Task: estimate the DFT-HSE06 result for AlGa3S2Se4 (#8).
Answer: E_form -0.79 eV/atom

Task: estimate the r2SCAN+D3(BJ) result for GaTaO4 (#216).
Answer: theoretical band-gap energy 5.44 eV
Measurements on GaTaO4 (P2/c) find a band gap of 4.61 eV (powder, diffuse reflectance).

Task: estimate the DFT-r2SCAN result for Ga2AlAs3 (#156) (fixed Ga2AlP3 cell).
Answer: average nearest-neighbor distance 2.361 Å and mean distance between the arsenic site and the 4 closest atoms 2.363 Å

Task: estimate the HSEsol result for TaNb3Se8 (#166) (remark: doubtful: it includes the strain energy of another functional's geometry).
Answer: energy relative to the composition-weighted average of TaSe2 and NbSe2 in their R-3m forms -1.019 meV atom⁻¹

Task: estimate the DFT-PBEsol result for BaCdCu2O4 (#65).
Answer: bulk modulus K 77 GPa

Q: What does HSE06+D3(BJ) give for Sr2GeI6 (R-3m)?
A: The theoretical smallest valence-to-conduction band gap at the same k-point is 2.773 eV, the m_h* (harmonic average over directions) is 1.336 m_0, the G_VRH is 8.63 GPa, the Hill Young's modulus E_H is 22.02 GPa, the elastic stiffness c11 is 31.82 GPa and the elastic stiffness c12 is 9.59 GPa.

Task: estimate the DFT-r2SCAN result for Sc2MoGa3 (#166).
Answer: DOS near E_F (about ±0.4 eV) 0.623 states/eV per atom and Γ-point frequency of the computational cell's topmost phonon branch 322.1 cm-1

Task: estimate the DFT-HSE06 result for HfO2 (#29) (at 10 gigapascals).
Answer: theoretical band-gap energy 6.20 eV
Experiment gives HfO2 (phase not stated) at ambient pressure a band gap of 5.55 eV.

Q: What does mTASK give for B4 ZnO (uniaxially strained by +2% along [11-20], zero transverse strain)?
A: The theoretical smallest valence-to-conduction band gap at the same k-point is 2.115 eV.
Experimentally, unstrained ZnO (wurtzite, P63mc) has a band gap of 3.37 eV (bulk).

Task: estimate the r2SCAN+SOC result for ScZnGaAl (#47).
Answer: E_form -0.49 eV/atom

Q: What does DFT-r2SCAN give for SrGaB2O6 (R-3)?
A: The E_form is -2.43 eV/atom.

Q: What does DFT-PBEsol give for Sc3Zr (P4/mmm)?
A: The Debye temperature (elastic) is 321.4 K.

Q: What does DFT-HSE06 give for CaIrP (#187) (remark: doubtful: it includes the strain energy of another functional's geometry)?
A: The E_form is -0.96 eV/atom.

Q: What does DFT-r2SCAN give for CaWO4 (#88) ([001]–[110] shear strain: +2.25%)?
A: The average nearest-neighbor distance is 1.893 Å, the shortest Ca–neighbor distance in the first coordination shell is 2.413 Å and the d_max from Ca to its first coordination shell is 2.492 Å.

Q: What does OFR2 give for WRh7 (Fm-3m)?
A: The DOS near E_F (about ±0.2 eV) is 0.909 states/eV per atom.

Task: estimate the DFT-HSE06 result for VSiO2 (#166).
Answer: theoretical band-gap energy 0.00 eV